{"formula": "triclinic Hf3PdO8", "sg": "No. 1", "xc": "HSE", "computed band-gap energy [eV]": 2.9}
{"formula": "Fm-3m SrS (100)/F-43m InP (100)", "xc": "r2SCAN+rVV10", "work per unit area to separate the interface into two free surfaces [J/m²]": 0.773, "shortest distance across the interface [Å]": 2.69, "interface dipole potential [eV]": -1.38}
{"formula": "Fd-3m TiW (110) [bcc (110)]/P4_2/nmc ZrO2 (100)", "xc": "r2SCAN+rVV10", "shortest distance across the interface [Å]": 1.99, "interface dipole potential [eV]": 2.25}
{"formula": "tetragonal Sc2Cu2Sr2BaO5S2", "sg": "No. 139", "xc": "r²SCAN", "V/N [Å3/atom]": 16}
{"formula": "tetragonal FeMnB2", "sg": "No. 109", "xc": "r²SCAN", "formation energy [eV atom⁻¹]": -0.4}
{"formula": "Pm-3m PdCu3 (100)/R-3m NaN3 (01-12)", "xc": "r2SCAN+rVV10", "shortest distance across the interface [Å]": 2.27, "interface dipole potential [eV]": 1.76}
{"formula": "Pm-3m BaNbO3 (100)/I-4 Ni3P (110)", "xc": "r2SCAN+rVV10", "work per unit area to separate the interface into two free surfaces [J/m²]": 1.89, "shortest distance across the interface [Å]": 1.98, "contact potential difference Φ(BaNbO3) − Φ(Ni3P) [eV]": -2.56}
{"formula": "hexagonal NiTaB", "sg": "No. 189", "case": "(21-30) surface plane, NSP calculation", "xc": "r²SCAN", "surface energy γ [J/m²]": 3.3}
{"formula": "R-3m HgIn (11-20)/Fm-3m SrS (100)", "xc": "r2SCAN+rVV10", "shortest distance across the interface [Å]": 2.77, "interface dipole potential [eV]": 1.53}
{"formula": "F-43m InSb (111)A/Pnma BaI2 (001)", "xc": "r2SCAN+rVV10", "work per unit area to separate the interface into two free surfaces [J/m²]": 0.332, "shortest distance across the interface [Å]": 3.09, "interface dipole potential [eV]": 0.165}
{"formula": "F-43m CdTe(110) on F-43m ScAuSn(110)", "xc": "r2SCAN+rVV10", "work per unit area to separate the interface into two free surfaces [J/m²]": 1.52, "shortest distance across the interface [Å]": 2.75, "interface dipole potential [eV]": -0.209}
{"formula": "orthorhombic BeSiN2", "sg": "Pna21", "case": "partner: Ag(111)", "xc": "r2SCAN+rVV10", "r2SCAN+rVV10 work of adhesion W_ad with Ag(111) [J/m²]": 1.53}
{"formula": "Fm-3m SrF2 (111)/F-43m GaAs (111)A stack, lattice match 3", "xc": "r2SCAN+rVV10 with HSE06 band edges", "valence band discontinuity ΔE_v (positive if higher in SrF2) [eV]": -6.20, "conduction band discontinuity ΔE_c (positive if higher in SrF2) [eV]": 1.57}
{"formula": "Cd2SeTe (110) with a NbC overlayer", "xc": "r2SCAN with HSE06 band edges", "remark": "this method failed a lab check: a barrier's change between two contacts on one III–V crystal; this method failed a lab check: a barrier's change between two nitrides or other such compounds on Si or Ge", "Φ_Bn [eV]": 0.0915, "Φ_Bp [eV]": 1.00}
{"formula": "P63mc ZnO(11-20) on Pnma Sb2S3(100)", "xc": "r2SCAN+rVV10", "work per unit area to separate the interface into two free surfaces [J/m²]": 0.490, "shortest distance across the interface [Å]": 2.34, "interface dipole potential [eV]": 0.00400}
{"formula": "tetragonal SnGa2ZnP4", "sg": "No. 111", "xc": "r²SCAN", "net spin moment [μB per atom]": 0.0}
{"formula": "orthorhombic Nb3SiTe6", "sg": "No. 62", "xc": "r2SCAN+rVV10", "V/N [Å3/atom]": 26, "experiment": "volume 25.47 Å³/atom (diffraction)"}
{"formula": "P6_3/mmc Co (0001)/P4_12_12 SiO2 (101)", "xc": "r2SCAN+rVV10", "shortest distance across the interface [Å]": 1.97, "interface dipole potential [eV]": -2.08}
{"formula": "Immm CsS (011)/P-4m2 AlGaAs2 (100) [zincblende (110)]", "xc": "r2SCAN+rVV10", "work per unit area to separate the interface into two free surfaces [J/m²]": 0.457, "shortest distance across the interface [Å]": 2.47, "interface dipole potential [eV]": -2.22}
{"formula": "Fm-3m HfC(100) on F-43m ZnS(100)", "xc": "r2SCAN+rVV10 with HSE06 band edges", "remark": "this method failed a lab check: a barrier's change between two metals on one substrate", "Φ_Bn [eV]": 2.01, "Φ_Bp [eV]": 1.40}
{"formula": "BeGa2GeN4", "sg": "Pmn21", "xc": "r2SCAN+rVV10", "net spin moment [μB per atom]": 0.0}
{"formula": "Rh (111)/1L PtTe2", "xc": "r2SCAN+rVV10", "remark": "the sheet didn't stay whole", "unrelaxed separation energy per unit area [J/m²]": 2.04, "interlayer spacing at the contact [Å]": 2.34, "contact work function [eV]": 5.28, "vacuum level shift on adding the 2D layer [eV]": -0.501}
{"formula": "Fd-3m NdMg2 (111)/R-3m CaCN2 (11-20) stack", "xc": "r2SCAN+rVV10 with HSE06 band edges", "remark": "this method failed a lab check: a barrier's change between two metals on one substrate; 4f levels left out", "Φ_Bn [eV]": 1.60, "Φ_Bp [eV]": 3.25}
{"formula": "Fm-3m NaBr (100)/R-3m TlBiS2 (10-14)", "xc": "r2SCAN+rVV10", "work per unit area to separate the interface into two free surfaces [J/m²]": 0.480, "shortest distance across the interface [Å]": 2.86, "interface dipole potential [eV]": 0.0606}
{"formula": "1L-WSe2/1L-ZrSe2", "xc": "HSE06 with r2SCAN's spin-orbit shift", "computed energy gap of ZrSe2 [eV]": 1.08, "computed energy gap of WSe2 [eV]": 1.72}
{"formula": "Fm-3m PbF2 (110)/Fm-3m Na2Te (110)", "xc": "r2SCAN+rVV10", "work per unit area to separate the interface into two free surfaces [J/m²]": 0.548, "shortest distance across the interface [Å]": 2.18, "interface dipole potential [eV]": -0.212}
{"formula": "P6_3/mmc Ta2AlC (0001)/P6_3mc AlN (0001)B, lattice match 2", "xc": "r2SCAN+rVV10", "remark": "this method failed a lab check: work of separation", "work per unit area to separate the interface into two free surfaces [J/m²]": 4.84}
{"formula": "InAs/In0.625Al0.0625Ga0.3125As heterostructure, pseudomorphic on In0.75Al0.25As(001)", "xc": "HSE06 with spin–orbit coupling", "conduction band discontinuity ΔE_c (positive if higher in In0.625Al0.0625Ga0.3125As) [eV]": 0.131, "valence band discontinuity ΔE_v (positive if higher in InAs) [eV]": 0.0725, "computed energy gap of InAs [eV]": 0.316, "computed energy gap of In0.625Al0.0625Ga0.3125As [eV]": 0.519}
{"formula": "amorphous Si0.8Ge0.2O2 deposited on GaN", "xc": "dielectric-dependent PBE0", "remark": "a learned potential made the glass", "computed insulator band gap [eV]": 8.89}
{"formula": "Cmcm CaSO4 (100)/I4_1/amd CaCrO4 (100) stack", "xc": "r2SCAN+rVV10 with HSE06 band edges", "valence band discontinuity ΔE_v (positive if higher in CaSO4) [eV]": -0.185, "conduction band discontinuity ΔE_c (positive if higher in CaSO4) [eV]": 4.47}
{"formula": "I4/mcm Pt3Ge(101) on P63mc BeO(0001)A", "xc": "r2SCAN+rVV10 with HSE06 band edges", "remark": "this method failed a lab check: a barrier's change between two metals on one substrate", "Φ_Bn [eV]": 6.14, "Φ_Bp [eV]": 3.46}
{"formula": "P6_3mc ZnO (10-10)/P6_3mc GaN (10-10)", "xc": "r2SCAN+rVV10", "work per unit area to separate the interface into two free surfaces [J/m²]": 3.40, "shortest distance across the interface [Å]": 1.92, "interface dipole potential [eV]": -0.162}